Simulation summary

Task: estimate the r2SCAN+rVV10 result for CuMg₂Se₆ (No. 58).
Answer: volume 21.7 Å³ per atom

Q: What does r2SCAN+rVV10 give for cubic BaCl2 (Fm-3m)?
A: The volume is 32.3 Å³ per atom.
In the lab, BaCl2 (Fm-3m) shows a volume of 32.95 Å³/atom (diffraction).

Task: estimate the r2SCAN+D4 result for 1T-titanium ditelluride.
Answer: volume 27.7 Å³ per atom
In experiments on it, the volume is 26.76 Å³/atom (diffraction).

Task: estimate the r2SCAN+U result for Nb₂O₉V₄ (No. 165).
Answer: volume 10.9 Å³ per atom

Task: estimate the vdW-DF3-opt2 result for 2H-tantalum(IV) sulfide.
Answer: volume 18.9 Å³ per atom
Experimentally, it has a volume of 19.18 Å³/atom (diffraction).

Q: What does r²SCAN give for FO₄Sc₃ (No. 63)?
A: The volume is 13.5 Å³ per atom.

Task: estimate the r2SCAN+rVV10 result for InSb₁₀Te (No. 156).
Answer: volume 30.6 Å³ per atom

Q: What does r²SCAN give for cinnabar-type mercuric telluride?
A: The volume is 32.7 Å³ per atom.
In the lab, HgTe (F-43m) shows a volume of 34.01 Å³/atom (diffraction).

Task: estimate the r²SCAN result for As₄GeMn₃ (No. 121).
Answer: volume 23.6 Å³ per atom

Q: What does HSE06 give for GeO₂ (germania) (No. 150)?
A: The volume is 9.1 Å³ per atom.
Measurements on GeO2 (P42/mnm) find a volume of 9.23 Å³/atom (diffraction).

Q: What does PBEsol give for NbRu₂Ti (No. 225)?
A: The volume is 14.8 Å³ per atom.

Task: estimate the r²SCAN result for BeCaP₂ (No. 62).
Answer: volume 17.1 Å³ per atom

Q: What does r²SCAN give for Al₁₂Li₄ScZn₁₂ (No. 217)?
A: The volume is 15.4 Å³ per atom.

Q: What does r2SCANh give for LiBaH3 (Pm-3m)?
A: The volume is 12.7 Å³ per atom.

Task: estimate the r²SCAN result for HfZrAu4 (P4/mmm) (no spin).
Answer: volume 18.6 Å³ per atom

Q: What does HSE06 give for Ca₃Sb₂ (calcium antimonide) (No. 164)?
A: The volume is 34.1 Å³ per atom.

Task: estimate the r²SCAN result for Rb2K4O (I4/mmm).
Answer: volume 59.9 Å³ per atom

Task: estimate the r2SCAN+rVV10 result for As₆Cu₃K₆LiSi₂ (No. 155).
Answer: volume 24.7 Å³ per atom

Q: What does r²SCAN give for Mo₃Re₃Tc₂Zr₄ (No. 6)?
A: The volume is 17.6 Å³ per atom.

Task: estimate the r2SCAN+rVV10 result for AsIn₂Pb₂ (No. 115).
Answer: volume 31.7 Å³ per atom

Q: What does r²SCAN give for BMgPd₃ (No. 62)?
A: The volume is 14.0 Å³ per atom.

Task: estimate the r²SCAN result for N₅OV₆ (No. 189).
Answer: volume 8.5 Å³ per atom

Q: What does r2SCAN+rVV10 give for HfPd₂S₆ (No. 164)?
A: The volume is 20.5 Å³ per atom.

Task: estimate the rev-vdW-DF2 result for RbSi₂ (No. 164).
Answer: volume 26.8 Å³ per atom

Q: What does r²SCAN give for AgGa₃ (No. 221)?
A: The volume is 17.7 Å³ per atom.

Task: estimate the optB86b-vdW result for HfMo₂O₈ (hafnium molybdate) (No. 164).
Answer: volume 16.0 Å³ per atom

Task: estimate the r²SCAN result for MgAs2 (I4122).
Answer: volume 24.2 Å³ per atom

Q: What does HSE06 give for BaCu₂O₄ (No. 69)?
A: The volume is 15.8 Å³ per atom.

Task: estimate the r²SCAN result for CaFO₂Y (No. 160).
Answer: volume 15.2 Å³ per atom

Q: What does HSE06 give for LaYAl2O6 (Pmc21)?
A: The volume is 10.5 Å³ per atom.

Q: What does PBE0 give for AcZrNbO6 (P21/c)?
A: The volume is 14.6 Å³ per atom.

Task: estimate the r²SCAN result for Ni2FeO4 (Imma).
Answer: volume 10.0 Å³ per atom